Simulation summary

At the r2SCAN level, monoclinic Na₃Au₂Sn₄ (space group C2/m) shows a formation energy of -0.34 eV/atom. According to r2SCAN, rhombohedral SrAu₆Ge₃ (space group R3) has a states at the Fermi level per eV per atom of its element (Sr 4d) of 0.49, a states at the Fermi level per eV per atom of its element (Au 5d) of 0.11, a states at the Fermi level per eV per atom of its element (Ge 4s) of 0.062 and a states at the Fermi level per eV per atom of its element (Ge 4p) of 0.60. At the r2SCAN level, tetragonal ordered Hf₀.₅Ti₀.₅O₂ (space group I4₁/a) shows a formation energy of -3.54 eV/atom. Experimentally, HfTiO4 (orthorhombic alpha-PbO2 type, disordered, Pbcn) has a formation enthalpy of -2034 kJ/mol, or -3.513 eV/atom (powder, 298 K, oxide-melt solution calorimetry with tabulated oxide enthalpies). According to r2SCAN, hexagonal Y₂MnAl₃ (space group P6₃/mmc) has an interband ε2 (3 eV) of 12 and an interband ε2 (5 eV) of 9.7. According to r2SCAN, monoclinic Mg₃In₄Bi (space group C2/m) has a colour CIELAB (L*) of 93, a colour CIELAB (a*) of 0.00, a colour CIELAB (b*) of 0.00 and a colour CIELAB (C*) of 1. At the HSE06 level, cubic CsRbKBi (space group F-43m) shows a calculated least direct gap of 1.05 eV, a calculated band gap with spin-orbit coupling of 0.57 eV and a calculated least direct gap with spin-orbit coupling of 0.57 eV. At the r2SCAN+rVV10 level, K3BiPu2S6 (space group C2/m) shows an electron effective mass of 19.00 m_e. At the r2SCAN level, tetragonal Rh₂CuGe (space group P4/mmm) shows a field gradient Vzz (Rh) of -6.78 ×10²¹ V/m², a field gradient's asymmetry (Rh) of 0.68, a field gradient Vzz (Cu) of -3.13 ×10²¹ V/m², a field gradient's asymmetry (Cu) of 0.00, a quadrupole coupling size (Cu) of 16.7 MHz and a highest NQR line (Cu) of 8.33 MHz.